DFT results

- TiMo2Mn (F-43m, cubic), neutral titanium on the manganese site, supercell of 32 atoms: r2SCAN+rVV10 near-Fermi-level density of states (DOS, window half-width ≈ 0.4 eV) 0.718 states/eV per atom
- FeCoNi5Pt (Immm, orthorhombic): PBEsol+DMFT long-time d-shell moment in the paramagnet (maximum over sites) 2.744 μ_B, instantaneous d-shell moment (maximum over sites) 2.924 μ_B
- chalcopyrite cadmium silicon arsenide (I-42d, tetragonal): SevenNet-l3i5 (machine-learned potential) C44 26.37 GPa, ν (Hill average) 0.345, aggregate compressional wave velocity V_P 4.148 km s⁻¹, polycrystalline transverse sound velocity 2.015 km s⁻¹, Debye temperature derived from elastic moduli 231.1 K
- Ba2GaBi5 (I4mm, tetragonal): TM near-Fermi-level density of states (DOS, window half-width ≈ 0.4 eV) 0.521 states/eV per atom
- MgScNb2N4 (P2/m, monoclinic), neutral scandium on the magnesium site, 32-atom cell, μ_i = μ_i(pure element): PBEsol formation enthalpy -2.3 eV
- Nb11W (Immm, orthorhombic), (001) slab, d_slab = 14.7 Å: PBEsol near-Fermi-level density of states (DOS, window half-width ≈ 0.2 eV) 1.197 states/eV per atom
- strontium zinc oxide (Pnma, orthorhombic), (010) slab, d_slab = 8.3 Å: HSE12 calculated lowest direct band-gap energy E_dir 3.396 eV [observed: SrZnO2 (Pnma): band gap = 3.95 eV (nanostructure, optical absorption edge)]
- epsilon-indium monoselenide, aluminum incorporated on the selenium sublattice (site 1 of 2), site fraction 1/16: optB86b-vdW (remark: doubtful: the moment doesn't fit the electron count, so bands are partly filled on this k-mesh) calculated highest occupied to lowest unoccupied eigenvalue gap 0.000 eV
- Hf2Nb2C3 (C2/m, monoclinic): OFR2 near-Fermi-level density of states (DOS, window half-width ≈ 0.2 eV) 0.311 states/eV per atom
- melilite-type Ba2FeGe2O7: mBEEF highest spin moment of any atom 3.607 μ_B
- MnFe3Co, slab model of the (010) surface, ~8 Å thick, indexed on the ordered crystal's axes, outermost Mn replaced by Ni: HSE06 near-Fermi-level density of states (DOS, window half-width ≈ 0.2 eV) 0.286 states/eV per atom, spin polarization ratio near the Fermi energy -18.05 %, highest spin moment of any atom 3.617 μ_B
- Sc5GeTe5 (C2/m, monoclinic), (100) slab, d_slab = 12.1 Å: PBEsol near-Fermi-level density of states (DOS, window half-width ≈ 0.2 eV) 0.368 states/eV per atom
- SrRuAgP (P4/nmm, tetragonal), (100) slab, d_slab = 6.0 Å: mBEEF work function φ 3.8 eV
- ScAu5, slab model of the (010) surface, about 8 Å thick, with copper in place of the outermost gold: HSE06 calculated band-gap energy 0.0 eV
- Ca3STe2 (P63/mmc, hexagonal): r2SCAN ΔH_f -2.0 eV atom⁻¹
- Zr3In2Al (P4/mmm, tetragonal), zinc incorporated on the aluminum sublattice, site fraction 1/4: r2SCAN cell length a 3.103 angstrom, lattice parameter c 13.07 angstrom, mean dopant-site bond length (CN = 12) 3.005 angstrom, volume change per atom -0.303 %